Simulation summary

We ran GGA-PBE on Fe$_2$ScIn$_3$S$_8$ (space group R$\bar{3}$m, #166) ((0001) biaxial strain, ε = +1.5%) and found that its density of states within about 0.4 eV of the Fermi level is 0.390 states/eV per atom, its spin polarisation near the Fermi level is -97.98 %, its largest spin moment on one atom is 3.287 μB, its energy relative to the unstrained cell is 3.694 meV/atom and its mean in-plane stress, positive in tension is 1.866 GPa. When LiC (space group Immm, #71) ((010) biaxial strain, ε = +1%) is calculated with PBEsol+D3(BJ), the electron effective mass is 0.54 electron masses. When ordered Mg$_{0.5}$Zn$_{0.5}$O (space group R$\bar{3}$m, #166) (-1.5% uniaxial deformation along [0001]) is calculated with r²SCAN, the lowest optical phonon at the zone centre (negative if imaginary) is 174.7 cm⁻¹ and the mean electronic relative permittivity is 3.699. When CdZnO2 (space group P3m1) (on the lattice of MgZnO2) is calculated with MACE-MPA-0 (machine-learned potential) (remark: without LO-TO splitting), the highest zone-center phonon is 641 cm⁻¹. When Cr$_3$Pb (space group Pm$\bar{3}$n, #223) is calculated with MACE-MPA-0 (machine-learned potential), the volume is 15 Å³ per atom. When GeZrO$_4$ (space group P$\bar{4}$m2, #115) is calculated with GGA-PBEsol (remark: doubtful), the hole mass (harmonic mean over directions) is 1.517 m_e. We ran r²SCAN on C1b MnPtSb and found that its volume is 20 Å³ per atom. When it is measured, the volume is 19.96 Å³/atom (diffraction). When Zn$_3$SeTe$_2$ (space group I$\bar{4}$m2, #119) (+1.2% uniaxial deformation along [001]) is calculated with rev-vdW-DF2, the electron effective mass is 0.08 electron masses. We ran revPBE on NiAuMg$_2$ (space group P4/mmm, #123) ((110) biaxial strain, ε = -1%) and found that its volume is 17 Å³ per atom. When TaWC (space group P3m1, #156) is calculated with GGA-PBEsol (remark: doubtful: it includes the strain energy of another functional's geometry), the formation energy is -0.4 eV per atom. When SiO$_2$ (space group Imma, #74) is calculated with r²SCAN, the lowest optical phonon at the zone centre (negative if imaginary) is -66.30 cm⁻¹. We ran r2SCAN+D3(BJ) on TlNbSe$_2$Te$_2$ (space group P$\bar{6}$m2, #187) and found that its formation energy is -0.2 eV per atom. We ran PET-OMAD-S (machine-learned potential) on ReO3-type WO$_3$ and found that its volume is 14 Å³ per atom. Experimentally, WO3 (P21/c) has a volume of 13.24 Å³/atom (diffraction). We ran GGA-PBEsol on CuGaO$_2$ (space group P3m1, #156) and found that its magnetic moment is 0.0 μB per atom. We ran HSE06@PBE on KBaI$_3$ (space group Pnma, #62) and found that its calculated smallest direct gap is 4.801 eV. When ordered In$_{0.5}$Al$_{0.5}$N (space group R3m, #160) (at 6 GPa) is calculated with GGA-PBEsol, the volume is 12 Å³ per atom.